When Zr₂Ge (I4/mcm, tetragonal) (compare: mixture) is calculated with RPBE, the bandgap computed using the RPBE functional is 0.00 eV.
We ran RPBE on KMgBi (P4/nmm, tetragonal) (compare: elements) and found that its bandgap computed using the RPBE functional is 0.38 eV. Experiment gives it a band gap of 0.02 eV (single crystal, 5.2 K, scanning tunnelling spectroscopy).
We ran RPBE on cubic Laves phase LaPt₂ (compare: mixture) and found that its bandgap computed using the RPBE functional is 0.00 eV. Experiment gives LaPt2 (Fd-3m) a band gap of 0 eV (a metal, no gap).